Computed values

Calculations on barium incorporated on the strontium sublattice (BaSr) in rhombohedral SrIrRh<sub>2</sub>Ga<sub>4</sub> (R-3m) (1 in 4) with r2SCAN meta-GGA yield an a of 4.212 Å, a lattice constant c of 28.31 Å, an average distance from the dopant site to its 6 nearest neighbors of 3.269 Å and a volume change per atom of 1.470 %.
With r2SCAN meta-GGA, we obtain for Pd2Cu2Sn (C2/m) an a of 8.141 Å, a unit-cell parameter b of 4.034 Å, a lattice constant c of 5.810 Å, a density ρ of 10.33 g cm⁻³, a nearest-neighbor distance averaged over all atoms of 2.613 Å and a conventional unit cell angle β of 129.4 deg.
Calculations on triclinic Co<sub>2</sub>B<sub>2</sub>O<sub>5</sub> (P-1) with HSE06 hybrid DFT yield an a of 3.186 Å, a unit-cell parameter b of 6.163 Å and a lattice constant c of 9.251 Å.
Calculations on rhombohedral CsNdS<sub>2</sub> (R-3m) with DFT (PBEsol) yield an a of 4.163 Å, a lattice constant c of 23.73 Å, a density ρ of 4.772 g cm⁻³, a nearest-neighbor distance averaged over all atoms of 2.975 Å and a shortest nearest-neighbor distance of 2.811 Å. In experiments on it, a = 4.19, c = 23.926 Å.
Calculations on orthorhombic GaAl<sub>3</sub>N<sub>2</sub>As<sub>2</sub> (Cmm2) with DFT (PBEsol) yield an a of 6.978 Å, a unit-cell parameter b of 7.188 Å, a lattice constant c of 5.049 Å, a density ρ of 4.308 g cm⁻³, a nearest-neighbor distance averaged over all atoms of 2.087 Å and an average bond length from As to its 5 closest atoms of 2.583 Å.
Calculations on HfWO4 (P4/nmm) with r2SCAN meta-GGA yield an a of 3.548 Å, a lattice constant c of 9.793 Å, a density ρ of 11.48 g cm⁻³, a nearest-neighbor distance averaged over all atoms of 2.148 Å and a shortest nearest-neighbor distance of 2.135 Å.
With r2SCAN meta-GGA, we obtain for indium incorporated on the zinc sublattice (InZn) (site 2 of 2) in hexagonal La<sub>4</sub>Zn<sub>3</sub>Si<sub>5</sub> (P-6m2) (1 in 9) an a of 4.209 Å, a lattice constant c of 17.60 Å, an average distance from the dopant site to its 3 nearest neighbors of 2.557 Å and a volume change per atom of 1.138 %.
With r2SCAN+D3(BJ), we obtain for monoclinic HfZrSSe<sub>3</sub> (Cm) an a of 13.85 Å, a unit-cell parameter b of 3.734 Å, a lattice constant c of 6.465 Å, a density ρ of 6.049 g cm⁻³, a nearest-neighbor distance averaged over all atoms of 2.606 Å and a conventional unit cell angle β of 117.8 deg.
Calculations on tetragonal CuRh<sub>2</sub>Se<sub>4</sub> (I4<sub>1</sub>/amd) with r2SCAN meta-GGA yield an a of 7.285 Å and a lattice constant c of 10.32 Å.
With r2SCAN meta-GGA, we obtain for mercury incorporated on the sodium sublattice (HgNa) in orthorhombic Na<sub>2</sub>AgP (Cmcm) (1 in 16) an a of 8.620 Å, a unit-cell parameter b of 7.102 Å, a lattice constant c of 5.602 Å, an average distance from the dopant site to its 15 nearest neighbors of 3.309 Å and a volume change per atom of -0.084 %.
With r2SCAN meta-GGA, we obtain for InBi (P-6m2) an a of 3.461 Å and a lattice constant c of 5.684 Å.
With r2SCAN meta-GGA, we obtain for tetragonal Pb<sub>2</sub>CdSnTe<sub>4</sub> (P4mm) an a of 4.534 Å, a lattice constant c of 12.71 Å, a density ρ of 7.348 g cm⁻³, a nearest-neighbor distance averaged over all atoms of 3.084 Å and a shortest nearest-neighbor distance of 2.989 Å.
With DFT (PBEsol), we obtain for monoclinic CsV<sub>5</sub>Se<sub>8</sub> (C2/m) (remark: doubtful) an a of 18.11 Å, a unit-cell parameter b of 3.422 Å and a lattice constant c of 9.199 Å.
Calculations on IrRh2Al8 (P1) with r2SCAN meta-GGA yield an a of 4.200 Å, a unit-cell parameter b of 5.019 Å and a lattice constant c of 8.669 Å.
With r2SCAN meta-GGA, we obtain for W substituting for Nb (next to 8 Nb) in Nb3Rh (P4/mmm) (1 in 24) an a of 4.528 Å, a lattice constant c of 3.267 Å, an average distance from the dopant site to its 8 nearest neighbors of 2.771 Å and a volume change per atom of -0.295 %.
Calculations on Sc substituting for Zr in ZrNbCo4 (F-43m) (1 in 4) with r2SCAN meta-GGA yield an a of 6.849 Å, an average distance from the dopant site to its 16 nearest neighbors of 2.862 Å and a volume change per atom of -0.441 %.
With DFT (PBEsol), we obtain for lead incorporated on the aluminum sublattice (PbAl) in trigonal Hf<sub>2</sub>Ni<sub>4</sub>ZnAl (P-3m1) (1 in 4) an a of 4.079 Å, a lattice constant c of 7.886 Å, an average distance from the dopant site to its 6 nearest neighbors of 2.551 Å and a volume change per atom of 1.901 %.
With r2SCAN meta-GGA, we obtain for C substituting for B in Mg2TiIr5B2 (P4/mbm) (1 in 8) an a of 9.467 Å, a lattice constant c of 2.938 Å, an average distance from the dopant site to its 6 nearest neighbors of 2.155 Å and a volume change per atom of -0.123 %.
With r2SCAN meta-GGA, we obtain for orthorhombic PdCu<sub>5</sub> (Cmmm) an a of 3.689 Å, a unit-cell parameter b of 10.71 Å and a lattice constant c of 3.664 Å.
With DFT (PBEsol), we obtain for a (110) film of HfTiMnRh (about 9 Å thick) an a of 4.351 Å, a unit-cell parameter b of 6.212 Å, a nearest-neighbor distance averaged over all atoms of 2.552 Å and a thickness between the outermost atoms of 6.822 Å.
With r2SCAN meta-GGA, we obtain for monoclinic Ga<sub>2</sub>AlPAs<sub>2</sub> (C2) an a of 5.603 Å, a unit-cell parameter b of 16.78 Å and a lattice constant c of 5.601 Å.
Calculations on iridium incorporated on the rhodium sublattice (IrRh) (site 1 of 5) in tetragonal Rh<sub>12</sub>CoNi<sub>3</sub> (P4/mmm) (4.17% Ir) with r2SCAN meta-GGA yield an a of 3.754 Å, a lattice constant c of 14.96 Å, an average distance from the dopant site to its 12 nearest neighbors of 2.649 Å and a volume change per atom of 0.201 %.
With r2SCAN meta-GGA, we obtain for phosphorus incorporated on the oxygen sublattice (PO) (site 4 of 4) in orthorhombic SrCaTi<sub>2</sub>O<sub>6</sub> (Pmc2<sub>1</sub>) (1 in 24) an a of 7.684 Å, a unit-cell parameter b of 5.633 Å, a lattice constant c of 5.643 Å, an average distance from the dopant site to its 2 nearest neighbors of 2.363 Å and a volume change per atom of 5.144 %.
Calculations on oxygen incorporated on the carbon sublattice (OC) in hexagonal ZrTaAlC (P6<sub>3</sub>mc) (5.56% O) with r2SCAN meta-GGA yield an a of 3.171 Å, a lattice constant c of 14.31 Å, an average distance from the dopant site to its 6 nearest neighbors of 2.259 Å and a volume change per atom of -0.354 %.